r2SCANh run on CuHgMn2O6 (C2/m) finished: calculated band gap = 2.0 eV
Boltzmann equation in the hybrid HSE06 run on Nd3O6Pb (R-3), temperature: 300 finished: orientationally averaged κph at T = 300 K from the BTE with HSE06 force constants = 4.04 W/(m K), phonon thermal conductivity κph in the direction where it is lowest, from the Boltzmann equation with HSE06 at 300 K = 3.94 W/(m K), max-to-min anisotropy ratio of the phonon thermal conductivity at 300 K from HSE06 BTE calculations = 1.07, HSE06-BTE average phonon linewidth normalized by frequency at 300 K = 2.59 %, κC/(κP + κC) at 300 K (phonon BTE, HSE06) = 10.15 %
r2SCAN+rVV10 run on ordered FeGe0.5Si0.5 (P4/mmm) finished: net magnetic moment μ = 0.0 μ_B/atom [observed: FeGe0.5Si0.5 (alloy, P213): saturation moment per atom 0.1 μB (polycrystal, spontaneous moment)]
r2SCAN meta-GGA run on ordered Mg0.4Zn0.6Te0.2S0.8 (I-4m2) finished: r2SCAN Boltzmann-transport lattice thermal conductivity κl along the best-conducting direction at 300 K = 8.87 W/(m K)
r2SCAN meta-GGA run on Fe6Ga6Mn (Immm) finished: site magnetic moment (max.) = 3.86 μB, μ_0M_s = 1.11 T, abs(P(EF)) = 37 %, E(lowest non-FM order) − E(FM) = 54 meV per magnetic atom
r2SCAN meta-GGA run on NbCuGe (P4/nmm), (112) surface finished: surface energy γ = 1.8 J/m2
an optimally tuned hybrid run on monoclinic FOSc (P21/c) finished: calculated band gap = 7.5 eV
r2SCAN+rVV10 run on Ga4Sb3P (P-43m), (110) surface finished: surface energy γ = 0.7 J/m2
r2SCANh run on Ca2Si2As3P (C2) finished: net magnetic moment μ = 0.0 μ_B/atom
r2SCAN+U run on CrO5Ti2 (P-1) finished: energy released on reaction with ice = 0.65 eV per molecule
r2SCAN meta-GGA run on CuMnO3SSr2 (P4/nmm) (remark: only rough, in a semimetal) finished: middle principal plasma frequency normalised by the highest = 1
Boltzmann equation in r2SCAN run on Ca2GeO4 (Pnma) finished: relative coherence contribution to the lattice thermal conductivity at 300 K (BTE, r2SCAN) = 5.51 %, κph anisotropy ratio (max/min, 300 K, r2SCAN-BTE) = 1.52, lowest directional κL at 300 K (r2SCAN, phonon BTE) = 5.31 W/(m K), r2SCAN BTE mode-averaged phonon linewidth normalized by frequency at 300 K = 1.57 %, mean phonon thermal conductivity at 300 K calculated with the r2SCAN functional = 7.09 W/(m K) [observed: Ca2GeO4 (cunyite, Pnma): thermal conductivity 0.03 W/(cm K) (298 K, Cr4+-doped laser crystal)]
rev-vdW-DF2 run on BrSZr (Pmmn) finished: density ρ = 4.68 g/cm^3, energy relative to competing phases = -2 meV/atom, total density of states (TDOS) at EF = 0.38 per eV per atom
r2SCAN+U run on Ce3VO6 (P21/c) finished: net magnetic moment μ = 0.5 μ_B/atom
r2SCAN+rVV10 run on PdSnZr (F-43m) finished: V/N = 21 A^3/atom [observed: volume 21.05 Å³/atom (diffraction)]
Boltzmann equation in r2SCAN run on stannite Cu2SiTe4Zn (I-42m) finished: relative coherence contribution to the lattice thermal conductivity at 300 K (BTE, r2SCAN) = 1.08 %, κph anisotropy ratio (max/min, 300 K, r2SCAN-BTE) = 1.25, lowest directional κL at 300 K (r2SCAN, phonon BTE) = 7.13 W/(m K), r2SCAN BTE mode-averaged phonon linewidth normalized by frequency at 300 K = 1.03 %, mean phonon thermal conductivity at 300 K calculated with the r2SCAN functional = 8.34 W/(m K)